DFT results

Crystal & Symmetry & Case & Method & Result & observed \\
\hline
rhombohedral HgCdSeTe & R3m, rhombohedral & in the unit cell of HgZnSeTe & hybrid DFT (HSE06) & calculated band gap 0.6 eV & - \\
rhombohedral TiNbCN & R3m, rhombohedral & [1-100], [0001] shear strain component = +3.38% & RPBE & calculated band gap 0.0 eV & - \\
AlN & F-43m & +1.5% uniaxial strain along [111] & MEAM (force field) & volume 10 Å³/atom & unstrained AlN (P63mc): volume = 10.43 Å³/atom (diffraction) \\
WMo3 & Pmma & +2.4% uniaxial strain along [001] & DFT-PBEsol & lattice constant a 3.124 Å; lattice constant b 4.390 Å; lattice constant c 9.084 Å; density 12.57 g/cm³; mean distance to the nearest neighbour 2.694 Å; shortest distance from W to its first shell of neighbours 2.694 Å & - \\
rutile tungsten(IV) oxide & P4_2/mnm, tetragonal & -3% biaxial strain in (110), no Poisson relaxation & DFT-PBEsol & density of states within about 0.2 eV of the Fermi level 0.206 states/eV per atom; mean in-plane stress, positive in tension -29.79 GPa & - \\
monoclinic Cd3Zn2S3Se2 & Cm, monoclinic & +1.5% [001] uniaxial strain & DFT (r2SCAN) & calculated smallest direct gap 1.454 eV & - \\
NbO2 & I41/amd & +1.5% biaxial strain in the (001) plane & DFT-PBE & volume 12 Å³/atom & unstrained NbO2 (I41/a): volume = 11.71 Å³/atom (diffraction) \\
tetragonal Mg2Ni & I4/mcm, tetragonal & at 20 GPa & DFT-PBEsol & density of states within about 0.4 eV of the Fermi level 0.363 states/eV per atom & - \\
hexagonal tantalum monoarsenide (TaAs) & P6_3/mmc, hexagonal & - & DFT-PBE & volume 18 Å³/atom & - \\
KLaSn2O6 & Amm2 & +2% biaxial strain in the (010) plane & DFT-PBE & lattice constant a 8.432 Å; lattice constant b 5.724 Å; lattice constant c 5.911 Å; density 5.953 g/cm³; mean distance to the nearest neighbour 2.215 Å; shortest distance from K to its first shell of neighbours 2.862 Å & - \\
tetragonal InGa2As2Sb & I-4m2, tetragonal & [110], [001] shear strain component = +3.6% & DFT-PBEsol & energy relative to the unstrained cell 4.298 meV/atom; shear stress 1.455 GPa & - \\
TiMo2SiC4 & P3m1 & P3m1 order with 10% unlike pairs & DFT-PBEsol & calculated band gap 0.0 eV & - \\